Calculated properties

According to r2SCAN+U, rhombohedral aluminum molybdenum oxide (Al3MoO6) (R-3, #148) has an average volume per atom of 9 Å^3/atom.

According to DFT (r2SCAN), cubic cesium arsenide (Fm-3m, #225) has an average volume per atom of 43 Å^3/atom. As measured, Cs3As (P63cm) has a volume of 46.77 Å³/atom (293 K, diffraction).

At the r2SCAN+U level, Li4Co3O7 (P1) shows an average volume per atom of 8 Å^3/atom.

According to DFT (r2SCAN), orthorhombic Te2SO7 (Pmn2_1, #31) has an average volume per atom of 16 Å^3/atom. Measurements on Te2SO7 (Pmn21) find a volume of 14.33 Å³/atom (diffraction).

According to DFT (r2SCAN), hexagonal intermetallic La7Rh3 (P6_3mc, #186) has an average volume per atom of 29 Å^3/atom.

According to DFT (r2SCAN), orthorhombic barium cadmium telluride (Ba2CdTe3) (Pnma, #62) has an average volume per atom of 38 Å^3/atom. Experimentally, it has a volume of 37.20 Å³/atom (293 K, diffraction).

According to DFT (r2SCAN), orthorhombic intermetallic CsRbPt (Pnma, #62) has an average volume per atom of 38 Å^3/atom.

At the hybrid DFT (HSE06) level, tetragonal lutetium zinc fluoride (LuZnF5) (I-4m2, #119) shows an average volume per atom of 17 Å^3/atom.